Al6Cu6Y(100) surface (Immm)
functional: r2SCAN meta-GGA
γ_surf: 1.7 J/m^2

BeRh2Ti(110) surface (Fm-3m)
functional: r2SCAN meta-GGA
adsorption energy E_ads of C at the r2SCAN level: 1.988 eV
adsorption energy of CH3 calculated with the r²SCAN functional: 0.22 eV
difference in adsorption energy (C minus CH3) at the r2SCAN level: 1.77 eV

O8Si2V3(100) surface (P2_1/c)
functional: r2SCAN+rVV10
ionisation energy: 4.9 eV

KTiTaO5 (Pnma)
functional: HSE06 hybrid DFT
computed E_g: 4.8 eV

Cu3ScSe3 (R-3)
functional: an optimally tuned hybrid with spin-orbit coupling
computed E_g: 1.6 eV

platinum ditelluride (P-3m1)
functional: vdW-DF-cx
computed E_g: 0.0 eV
measured: PtTe2 (layered 1T, P-3m1): band gap 0.5 eV (monolayer, scanning tunneling spectroscopy)

triclinic niobium trisulfide, scheme: MBD-FI, parts: layers
functional: HSE06+TS (on r2SCAN+D4's structures)
interlayer binding energy at the HSE06+TS level: 27.1 meV/Å²

CuZn2AlSe4 (I-42m), (110) surface
functional: r2SCAN+rVV10
γ_surf: 0.6 J/m^2

Cu3La (R-3m)
functional: r2SCAN meta-GGA
computed E_g: 0.0 eV

In24NiS36Si11 (P1)
functional: r2SCAN+rVV10
remark: the magnetic order is undecided
net magnetic moment μ: 0.0 Bohr magnetons per atom

BaCl6Cs4 (R-3c)
functional: r2SCAN meta-GGA
K_0: 13 GPa

CdGeRb2Se4 (I-42m)
functional: r2SCAN meta-GGA
ρ_calc: 4.65 g/cm3
signed distance to the hull of all other phases (positive above): 4 meV atom⁻¹
cohesive energy: 3.03 eV per atom

NOTi3 (R3c)
functional: r2SCAN meta-GGA
formation enthalpy: -1.9 eV per atom

BaSrZr2O6 (I4mm)
functional: HSE06 hybrid DFT
computed E_g: 4.8 eV

BHf3N2 (P-3m1)
functional: r2SCAN meta-GGA
modulus of rigidity: 161 GPa
E-modulus: 393 GPa

monoclinic HfO2 (P21/c)
functional: r2SCAN meta-GGA
electron self-trapping energy: 0.07 eV
depth of the electron polaron state below the conduction band minimum: 0.80 eV
energy gain from electron self-localization on a metal or metalloid atom: 0.07 eV